Calculated properties

According to r2SCAN+SOC, RhTeS2 (C2/m) (+0.8% (001) biaxial strain) has an electronic DOS in a window of about ±0.2 eV centered on the Fermi energy of 0.299 states/eV per atom, a mean Fermi speed of 5.936 10⁵ m/s, a strain energy of 1.535 meV atom⁻¹ and an avg. in-plane stress (+ = tension) of 1.400 GPa.

At the DFT-r2SCAN level, MoWSSe3 (Pmn21) (remark: doubtful) shows a conduction-band effective mass of 0.57 mₑ.

According to DFT-PBEsol, Bi2Mg2NaCs (P4mm) (remark: doubtful: the gap is so narrow that the bands may be inverted) has a hole conductivity effective mass (directional harmonic mean) of 0.365 mₑ.

At the r2SCAN+D3(BJ) level, ZrZn6O8 (Fm-3m) (remark: without LO-TO splitting) shows an ω_max(Γ) of 648 1/cm.

At the DFT-r2SCAN level, Cu3Au-type Ir3Nb (biaxially strained by +2.25% in the (001) plane, cell otherwise fixed) (remark: doubtful: differences from other cells or methods may come from unequal k-meshes, smearings or other settings) shows a lowest zone-center optical phonon frequency (negative if imaginary) of 113.3 1/cm.

At the MN12-SX level, Ga4InP3As2 (R3m) shows a calculated direct gap Eg,dir of 1.389 eV.

According to HSE03, PtFrF6 (R-3m) (+1% (0001) biaxial strain) (remark: doubtful: the run may have ended in a false, metastable or unconverged electronic or spin state) has an electronic DOS in a window of about ±0.2 eV centered on the Fermi energy of 1.782 states/eV per atom, a strain energy of 11.96 meV atom⁻¹ and an avg. in-plane stress (+ = tension) of 0.180 GPa.

According to r2SCAN+D3(BJ), titanium trichloride (R-3) (at p = 3 GPa) has a V/N of 20.5 Å³ per atom. In experiments on TiCl3 (R-3) at ambient pressure, the volume is 24.04 Å³/atom (diffraction).

At the DFT-r2SCAN level, InAl2 (C2/m) shows a lowest zone-center optical phonon frequency (negative if imaginary) of 71.95 1/cm.

At the DFT-PBEsol level, Pd10MoTa (C2/m) shows an electronic DOS in a window of about ±0.4 eV centered on the Fermi energy of 0.720 states/eV per atom, a polycrystalline shear modulus in the Voigt-Reuss-Hill approximation of 90.61 GPa, a Young's modulus E in the Hill approximation of 238.9 GPa, a VRH Poisson's ratio of 0.318, a longitudinal sound velocity vl (polycrystalline) of 5.193 km/s and a transverse elastic wave velocity in the polycrystal of 2.680 km/s.

At the SevenNet-l3i5 (machine-learned potential) level, Pt6Y2B (Fm-3m) shows a lowest zone-center optical phonon frequency (negative if imaginary) of 73.60 1/cm.

According to vdW-DF, PbHgAu2Te4 (I-42m) has a lowest zone-center optical phonon frequency (negative if imaginary) of 21.95 1/cm.

At the DFT-PBEsol level, SnSrSO6 (P312) shows an εs of 11.1.

At the MACE-MPA-0 (machine-learned potential) level, LuK2RbBr6 (R3) shows a B0 of 11 GPa.

At the optPBE-vdW level, Ga3Rh6Zr2Hf (Immm) (at p = 7.5 GPa) shows a V/N of 15.3 Å³ per atom.

At the DFT-HSE06 level, MoTa3N4 (P-6m2) shows a calculated band gap of 0.00 eV.

At the DFT-PBEsol level, InHg2AgSeS3 (Cm) shows a polycrystalline shear modulus in the Voigt-Reuss-Hill approximation of 15.47 GPa, a Young's modulus E in the Hill approximation of 42.63 GPa, a highest Γ-point phonon frequency of the simulation cell of 294.7 1/cm, an enthalpy of mixing ΔH_mix from the I-42m end members AgHg2InS4 and AgHg2InSe4 of 1.907 meV atom⁻¹, a VRH Poisson's ratio of 0.378 and a longitudinal sound velocity vl (polycrystalline) of 3.474 km/s.

At the DFT-PBEsol level, GaIn2Cd3P3Se3 (Cm) (biaxially strained by +1.6% in the (010) plane, cell otherwise fixed) shows a lowest zone-center optical phonon frequency (negative if imaginary) of 46.49 1/cm.

At the PET-OMat-S (machine-learned potential) level, BiCa4Te2Br (I4/mmm) shows a ΔHf of -1.49 eV/atom.

At the PET-OMat-S (machine-learned potential) level, famatinite-type In0.75Ga0.25As (I-42m) shows a ΔHf of -0.25 eV/atom.

At the DFT (LDA) level, VHf2SSe5 (P3m1) shows a net magnetization of 0.12 Bohr magnetons per atom.

At the DFT (LDA) level, AuHf4GeC2 (P-6m2) (remark: doubtful: the average over energy may be far from the value at the Fermi level itself, and can even change the other way) shows an electronic DOS in a window of about ±0.2 eV centered on the Fermi energy of 0.451 states/eV per atom.

At the DFT (LDA) level, Ni2ZrB2 (I4/mmm) (remark: doubtful: it includes the strain energy of another functional's geometry) shows a ΔHf of -0.75 eV/atom.

At the SCAN level, MgZn3STe3 (Pmm2) shows a conduction-band effective mass of 0.15 mₑ.